Ga2Al2N3As in P3m1, +2% biaxial strain in the (0001) plane; DFT-PBEsol; lowest optical phonon frequency at Γ (imaginary shown as negative): 55.04 cm-1
MgCO3 in #150, uniaxial strain ∥ [0001]: +1%; DFT-PBEsol (remark: without LO-TO splitting); ω_max(Γ): 1454 cm-1; vs experiment: unstrained MgCO3 (R-3c): highest zone-centre phonon = 1446 cm⁻¹ (single crystal, Raman)
CaZr2Ni2 in I4/mmm; r2SCAN+rVV10; ΔE_f: -0.14 eV per atom
Al2Y6O in #225; DFT (LDA) (remark: doubtful: the average over energy may be far from the value at the Fermi level itself, and can even change the other way); density of states N(E) averaged over approximately E_F ± 0.2 eV: 0.817 states/eV per atom
Pt3Li2 in P-3m1, on the lattice of Pt3Ag2; DFT (LDA); density of states N(E) averaged over approximately E_F ± 0.2 eV: 0.484 states/eV per atom
TiSn2Se4Te2 in #12, under 3 GPa; rVV10; density of states N(E) averaged over approximately E_F ± 0.2 eV: 0.414 states/eV per atom
Ta2LiNaS4 in #164, biaxially strained by -1% in the (0001) plane; DFT (r2SCAN); theoretical smallest valence-to-conduction band gap at the same k-point: 1.715 eV
Sn3TiS3Se5 in #156; r2SCAN+D3(BJ); bulk modulus B: 35 GPa